First-principles data

When tetragonal LiAg7Mg16Ga8Te32 (I-42m) is calculated with HSEsol, the calculated energy band gap is 2.18 eV.
We ran r2SCAN+rVV10 on monoclinic In3AsTe3 (Cm) and found that its calculated energy band gap is 0.11 eV.
We ran DD-RSH-CAM with spin-orbit coupling on tetragonal ZnBeTe2 (P-4m2) and found that its calculated energy band gap is 2.57 eV.
We ran HSE06+D3 on orthorhombic KYCdSe3 (Cmcm) and found that its calculated energy band gap is 3.00 eV.
We ran r2SCAN+rVV10 on selenospinel CuRh2Se4 and found that its calculated energy band gap is 0.00 eV. In the lab, it shows a band gap of 0 eV (a metal, no gap).
We ran r2SCAN+rVV10 on monoclinic ZnIn2GeN4 (Pc) and found that its calculated energy band gap is 0.80 eV.
We ran G0W0 with spin-orbit coupling on monoclinic YWN3 (C2/c) and found that its calculated energy band gap is 3.47 eV.
We ran HSE06 with spin-orbit coupling on wurtzite-stannite Cu2MgSiS4 and found that its calculated energy band gap is 3.07 eV. Experiment gives Cu2MgSiS4 (Pmn21) a band gap of 3.2 eV (orthorhombic).
We ran hybrid DFT (HSE06) on tetragonal K2MgGeTe4 (I-42m) and found that its calculated energy band gap is 1.21 eV.
We ran hybrid DFT (HSE06) on orthorhombic Ag2SiO3 (P2_12_12_1) and found that its calculated energy band gap is 2.02 eV.
We ran hybrid DFT (HSE06) on orthorhombic Li2GeTe3 (Imm2) and found that its calculated energy band gap is 0.61 eV.
When monoclinic AgAlTeS (Cc) is calculated with DFT (r2SCAN), the calculated energy band gap is 1.94 eV.